According to GGA-PBEsol, the (010) monoclinic InGa₄As₃Sb₂ surface (space group Cm, no. 8) (4.2 Å film) has an average nearest-neighbor distance ⟨dNN⟩ of 2.480 Å, a slab thickness d between the centres of the outermost atoms of 3.256 Å and a shortest interatomic contact of 2.413 Å.
At the LDA level, PbSc2SnO6 (space group R3) shows an electron effective mass of 0.75 m_e.
At the GGA-PBE level, the (110) surface of rock-salt BaO (space group Fm-3m) (11.9 Å film) shows a γ_surf of 0.67 J m⁻².
According to GGA-PBEsol, the (112̄0) hexagonal FeCo₂ surface (space group P6̄m2, no. 187) (7.3 Å film) has an average nearest-neighbor distance ⟨dNN⟩ of 2.361 Å and a shortest interatomic contact of 2.317 Å.
According to r2SCAN+D3(BJ), cubic elemental lithium (Li) (space group Im3̄m, no. 229) has an average volume per atom of 20.2 Å^3/atom. In experiments on Li (Im-3m), the volume is 21.61 Å³/atom (293 K, diffraction).
According to PBEsol+D3(BJ), monoclinic C₂Si₃ (space group Cm, no. 8) has a density of states within about 0.4 eV of the Fermi energy of 0.123 states/eV per atom.
According to optB88-vdW, the (100) surface of Hf2N2O (space group C2/m) (17.8 Å film) has a computed band gap Eg of 1.93 eV.
According to GGA-PBEsol, the (112̄0) ε-elemental iron surface (3.6 Å film) (remark: doubtful) has a computed band gap Eg of 0.00 eV. Experimentally, bulk Fe (Im-3m) has a band gap of 0 eV (a metal, no gap).
According to HSE, the (112̄0) hexagonal BaAgAs surface (space group P6₃/mmc, no. 194) (6.8 Å film) has a computed direct gap Eg,dir of 0.517 eV.
At the GGA-PBE level, the (112̄0) trigonal Ge₃C surface (space group P3m1, no. 156) (7.3 Å film) shows an average nearest-neighbor distance ⟨dNN⟩ of 2.098 Å, a slab thickness d between the centres of the outermost atoms of 6.971 Å and a shortest interatomic contact of 1.917 Å.
At the GGA-PBEsol level, the (112̄0) hexagonal AgAl surface (space group P6̄m2, no. 187) (4.4 Å film) shows an average nearest-neighbor distance ⟨dNN⟩ of 2.625 Å, a slab thickness d between the centres of the outermost atoms of 2.880 Å and a shortest interatomic contact of 2.620 Å.
At the r2SCAN+D3(BJ) level, monoclinic selenium disulphide (SeS₂) (space group C2, no. 5) (remark: doubtful: it includes the strain energy of another functional's geometry) shows an alloy formation energy referenced to the P3121 phases of sulfur and selenium of 26.51 meV/atom.